Calculated properties

Calculations on a neutral O vacancy defect in O3 Ru1 Ti1 (space group R-3) (40-atom cell) with GW (G0W0 from r²SCAN) yield a computed largest spacing between adjacent energy levels near the Fermi level of 1.024 eV and a computed energy of the lowest unoccupied state relative to the highest occupied state of 1.024 eV.

With HSE06@PBE, we obtain for a neutral O vacancy (4-fold site) in Li2SiO3 (space group Cmc21) (36-atom cell) a computed largest spacing between adjacent energy levels near the Fermi level of 5.287 eV and a computed energy of the lowest unoccupied state relative to the highest occupied state of 5.287 eV.

Measurements on In0.6Al0.4P (alloy, P63mc) find a band gap of 2.23 eV (nanostructure, 300 K, photoluminescence). Calculations on a neutral Al antisite on the In site (site 2 of 3) in ordered In0.6Al0.4P (space group Cm) (30-atom cell) with HSE06 yield a computed largest spacing between adjacent energy levels near the Fermi level of 2.258 eV and a computed energy of the lowest unoccupied state relative to the highest occupied state of 2.258 eV.

With PBEsol, we obtain for Cd replacing Zn in I2 O2 Sr2 Zn1 (space group C2/m) (1 in 6) a computed largest spacing between adjacent energy levels near the Fermi level of 3.187 eV and a computed energy of the lowest unoccupied state relative to the highest occupied state of 3.187 eV.

In experiments on undoped SiO2 (quartz, P3121), the band gap is 9.0 eV (approximate). Calculations on S substituting for O (site 1 of 3) in SiO2 (space group Ama2) (1 in 32) with HSE06 yield a computed largest spacing between adjacent energy levels near the Fermi level of 6.192 eV and a computed energy of the lowest unoccupied state relative to the highest occupied state of 6.192 eV.

With HSE06, we obtain for Pd replacing Ni in In1 Li1 Ni1 Zr1 (space group F-43m) (1 in 8) a computed largest spacing between adjacent energy levels near the Fermi level of 0.738 eV and a computed energy of the lowest unoccupied state relative to the highest occupied state of 0.738 eV.

Calculations on a neutral Mo vacancy defect in Mo1 O6 Sc2 (space group P4_2/mnm) (36-atom cell) with PBEsol (remark: doubtful: the moment doesn't fit the electron count, so bands are partly filled on this k-mesh) yield a computed largest spacing between adjacent energy levels near the Fermi level of 1.259 eV and a computed energy of the lowest unoccupied state relative to the highest occupied state of 0.000 eV.

Calculations on Cd replacing In (next to 1 Cl and 5 I) in ordered InCl0.25I0.75 (space group Cmmm) (1 in 16) with DD-r²SCANH (remark: doubtful: the cells may differ in a second way, such as a distortion that only some of them made, so their differences needn't come from the stated change) yield a computed largest spacing between adjacent energy levels near the Fermi level of 1.186 eV and a computed energy of the lowest unoccupied state relative to the highest occupied state of 1.186 eV.

With DD-PBE0, we obtain for I replacing Te in Fr1 Rb3 Te2 (space group P-4m2) (1 in 8) (remark: doubtful: the k-mesh, or the interpolation on it, may be too coarse) a computed largest spacing between adjacent energy levels near the Fermi level of 2.088 eV and a total magnetic moment per cell of 1 Bohr magnetons.

With HSE06, we obtain for a neutral Se-on-S antisite (site 2 of 2) in Pb7S3Se4 (space group C2/m) (42-atom cell) a computed largest spacing between adjacent energy levels near the Fermi level of 0.772 eV and a computed energy of the lowest unoccupied state relative to the highest occupied state of 0.772 eV.

With HSE06, we obtain for C1 Rb1 (space group Pnma) a computed largest spacing between adjacent energy levels near the Fermi level of 4.878 eV and a computed energy of the lowest unoccupied state relative to the highest occupied state of 4.878 eV.

With LDA, we obtain for a neutral Ta antisite on the Li site in Li1 Na2 S4 Ta1 (space group P-42m) (32-atom cell) a computed largest spacing between adjacent energy levels near the Fermi level of 1.764 eV and a computed energy of the lowest unoccupied state relative to the highest occupied state of 0.671 eV.

Experiment gives undoped Mn1 Se1 (NaCl type, Fm-3m) a band gap of 2.5 eV. Calculations on Ag replacing Mn (7-fold site) in Mn1 Se1 (space group Pmm2) (1 in 12) with HSE06 (remark: doubtful: the moment doesn't fit the electron count, so bands are partly filled on this k-mesh) yield a computed largest spacing between adjacent energy levels near the Fermi level of 1.314 eV, a computed energy of the lowest unoccupied state relative to the highest occupied state of 0.000 eV, a total magnetic moment per cell of 4.5 Bohr magnetons and a largest local spin magnetic moment μ_spin of 4.439 Bohr magnetons.

With HSEsol, we obtain for S replacing O in C2 O6 Sr1 Zn1 (space group R-3) (4.17% S) a computed largest spacing between adjacent energy levels near the Fermi level of 4.947 eV and a computed energy of the lowest unoccupied state relative to the highest occupied state of 4.947 eV.

Calculations on Ca4N2ClI (space group R-3m) with PBEsol+D3 yield a computed largest spacing between adjacent energy levels near the Fermi level of 2.266 eV and a computed energy of the lowest unoccupied state relative to the highest occupied state of 2.266 eV.

Experimentally, undoped ScVO4 (I41/amd) has an optical gap of 3.49 eV (77 K, lowest band of the luminescence excitation spectrum). Calculations on Nb substituting for V in zircon-type ScVO4 (space group I41/amd) (1 in 6) with HSE12 yield a computed largest spacing between adjacent energy levels near the Fermi level of 4.767 eV and a computed energy of the lowest unoccupied state relative to the highest occupied state of 4.767 eV.

Experiment gives undoped GaP (sphalerite, F-43m) a band gap of 2.24 eV (298 K). With r2SCAN, we obtain for Re replacing Ga in zinc-blende GaP (space group F-43m) (1 in 16) a computed largest spacing between adjacent energy levels near the Fermi level of 0.939 eV and a computed energy of the lowest unoccupied state relative to the highest occupied state of 0.939 eV.

Experimentally, undoped Bi1 O2 (C2/c) has an optical gap of 2.0 eV (at an unstated temperature). Calculations on As replacing Bi (site 1 of 2) in Bi1 O2 (space group Pnna) (1 in 16) with RS-DDH yield a computed largest spacing between adjacent energy levels near the Fermi level of 2.159 eV and a computed energy of the lowest unoccupied state relative to the highest occupied state of 2.159 eV.

Calculations on Cu substituting for Mn in KMnF3 (space group I4/mcm) (1 in 8) with HSE06 yield a computed largest spacing between adjacent energy levels near the Fermi level of 2.504 eV, a computed energy of the lowest unoccupied state relative to the highest occupied state of 1.918 eV, a total magnetic moment per cell of 4 Bohr magnetons and a largest local spin magnetic moment μ_spin of 4.617 Bohr magnetons.

With PBE0, we obtain for Ag1 B1 C4 N4 (space group P-43m) a computed largest spacing between adjacent energy levels near the Fermi level of 6.913 eV and a computed energy of the lowest unoccupied state relative to the highest occupied state of 6.913 eV.

With r2SCAN, we obtain for Sr replacing Ca in a sheet of Ca1 H1 I1 (12.5% Sr) a computed largest spacing between adjacent energy levels near the Fermi level of 4.359 eV and a computed energy of the lowest unoccupied state relative to the highest occupied state of 4.359 eV.

With r²SCANh, we obtain for a neutral Cu vacancy (site 2 of 2) in MgCu2P2O8 (space group P1) (26-atom cell) a computed largest spacing between adjacent energy levels near the Fermi level of 3.542 eV, a computed energy of the lowest unoccupied state relative to the highest occupied state of 0.434 eV, a total magnetic moment per cell of 1 Bohr magnetons and a largest local spin magnetic moment μ_spin of 0.845 Bohr magnetons.

Calculations on O replacing N in a sheet of At1 Hf1 N1 (1 in 8) with HSE06 yield a computed largest spacing between adjacent energy levels near the Fermi level of 1.747 eV and a computed energy of the lowest unoccupied state relative to the highest occupied state of 0.000 eV.

With rVV10, we obtain for Te replacing As (site 1 of 3) in ordered GaP0.125As0.875 (space group Fmm2) (1 in 21) a computed largest spacing between adjacent energy levels near the Fermi level of 0.307 eV and a computed energy of the lowest unoccupied state relative to the highest occupied state of 0.000 eV.